DFT results

compound & space group & system & observed & functional & remark & result \\
\hline
B2 AuTi & Pm-3m & - & AuTi (orthorhombic Pmma): ordered moment 0.15 μB (for Ti, neutron diffraction) & LDA & - & density of states N(E) averaged over approximately EF ± 0.2 eV 1.779 states/eV per atom; mean Fermi velocity ⟨vF⟩ 2.548 10⁵ m/s; spin polarization ratio near the Fermi energy 10.01 %; largest on-site spin moment 0.217 μB \\
tetragonal Sr3ZrHf2O9 & P4/mmm & -2.25% biaxial strain in the (110) plane & - & r2SCAN & - & mean in-plane stress σ∥ (positive = tensile) -8.488 GPa \\
monoclinic SnGe4Si7 & Cm & - & - & PET-MAD-S 1.6 (machine-learned potential) & without LO-TO splitting & highest Γ-point phonon frequency 480 cm-1 \\
orthorhombic BeBrCl & Ima2 & -1% uniaxial strain along [001] & - & LDA & doubtful & harmonic average of the effective mass of holes over crystal directions 4.209 m0 \\